MACE-MPA-0 (machine-learned potential) run on tetragonal TlSb2O4Br (P4/mmm) finished: bulk modulus B = 57 GPa
r2SCAN+D3(BJ) run on triclinic K2Sn2Se5S (P1) finished: effective mass of electrons = 0.51 m₀
DFT-HSE06 run on LaCu5 (F-43m) finished: density of states within about 0.2 eV of the Fermi energy = 0.358 states/eV per atom
DFT-PBEsol run on tetragonal AgAl (P4/mmm) finished: V/N = 16.2 Å3/atom [expt.: AgAl (R-3m): volume = 17.18 Å³/atom (diffraction)]